Compound & Symmetry & System & Theory & Remark & Computed E$_{gap}$ [eV] & experimental value \\
\hline
CoGe$_{2}$ & No. 64 & - & GGA-PBEsol & - & 0.0 & CoGe2 (phase not stated): band gap 0 eV (metallic, no gap) \\
GeSiO$_{4}$ & No. 65 & - & HSE06@PBE & - & 4.6 & - \\
Cu$_{2}$GaAlO$_{4}$ & No. 164 & +3.6% (10$\bar{1}$0) biaxial strain & GW (G0W0 from PBE) & - & 2.1 & unstrained CuAl0.5Ga0.5O2 (alloy, R-3m): band gap 2.84 eV (optical absorption) \\
In$_{2}$AlSb$_{3}$ & No. 156 & - & GGA-PBEsol & doubtful: the gap is so narrow that the bands may be crossed or inverted & 0.1 & - \\